Computed values

Formula & Space group & System & measured & Method & Remark & Result \\
\hline
Al$_2$RhLi & Fm$\bar{3}$m & - & volume = 13.35 Å³/atom (diffraction) & PET-OMAD-S (machine-learned potential) & - & average volume per atom 13.3 Å³ per atom \\
vacancy-ordered double perovskite SnRb$_2$Cl$_6$ & Fm$\bar{3}$m & - & highest zone-centre phonon = 318 cm⁻¹ (at room temperature, by Raman spectroscopy, on small crystals) & GGA-PBEsol & without LO-TO splitting & maximum zone-center phonon frequency (no LO-TO splitting) 299 cm⁻¹ \\
Ga2AlP2N & I-4m2 & - & - & PET-OMat-S (machine-learned potential) & doubtful & average lattice thermal conductivity at room temperature 22.62 W/m-K; lattice thermal conductivity κ$_⊥$ (normal to c) at room temperature 24.41 W/m-K; average lattice thermal conductivity of the isotopically pure crystal at room temperature 23.13 W/m-K \\
Nb & Im$\bar{3}$m & - & band gap = 0 eV (a metal, no gap) & GGA-PBEsol & - & calculated E$_{gap}$ 0.00 eV \\
ZrP$_2$ & P6/mmm & - & - & r²SCAN & - & density of states N(E) averaged over approximately E$_F$ ± 0.2 eV 0.547 states/eV per atom; avg. Fermi velocity v$_F$ 7.764 10⁵ m/s; orientationally averaged unscreened plasma frequency 8.121 eV; unscreened plasma energy in the basal plane 8.890 eV; Drude plasma energy ħω_p along the c axis 6.307 eV; bulk resistivity × MFP, directional mean 7.110 10⁻¹⁶ Ω m² \\
NaTl-type LiZn & Fd-3m & - & - & GGA-PBEsol & - & density of states N(E) averaged over approximately E$_F$ ± 0.2 eV 0.305 states/eV per atom; avg. Fermi velocity v$_F$ 10.14 10⁵ m/s; modulus of rigidity (Hill average) 30.32 GPa; Young's modulus (Voigt–Reuss–Hill average) 75.31 GPa; elastic stiffness constant C$_{11}$ 66.23 GPa; elastic stiffness constant C$_{12}$ 39.84 GPa \\
3C-Ag & - & +0.75% biaxial strain in the (001) plane & unstrained Ag (Fm-3m): band gap = 0 eV (a metal, no gap) & SCC-DFTB (tight binding) & - & calculated E$_{gap}$ 0.00 eV \\
bcc Mo & - & - & Poisson's ratio = 0.321 (bcc, 293 K), longitudinal speed of sound = 6.286 km/s (sample density 10.09 g/cm3), transverse speed of sound = 3350 m/s (298 K), Debye temperature = 375 K (calorimetric, heat capacity fit) & GGA-PBEsol & - & polycrystalline Poisson's ratio ν (Hill average) 0.304; longitudinal sound velocity v$_l$ (polycrystalline) 6.582 km/s; speed of sound (shear waves, polycrystal) 3.491 km/s; Debye temperature Θ$_D$ from the average sound velocity 467.4 K \\
MoTa$_2$B$_6$ & R$\bar{3}$m & - & - & GGA-PBEsol & - & average volume per atom 8.9 Å³ per atom \\
Na & Im-3m & at 8 GPa & Na (Im-3m) at ambient pressure: volume = 39.49 Å³/atom (293 K, diffraction) & PET-OMat-S (machine-learned potential) & - & average volume per atom 23.7 Å³ per atom \\
MgCdS2 & P3m1 & +1.5% uniaxial strain along [0001] & - & GGA-PBEsol & - & lattice parameter along the a axis 4.057 Å; lattice constant c 6.677 Å; crystallographic density D$_x$ 3.505 g/cm³; average nearest-neighbor distance 2.475 Å; minimum distance from Mg to its nearest neighbors 2.461 Å; distance from magnesium to the furthest atom in its first coordination sphere 2.462 Å \\
wurtzite InP & P63mc & - & InP (F-43m): bulk modulus = 72.7 GPa & PET-OMAD-S (machine-learned potential) & - & K$_0$ 63 GPa \\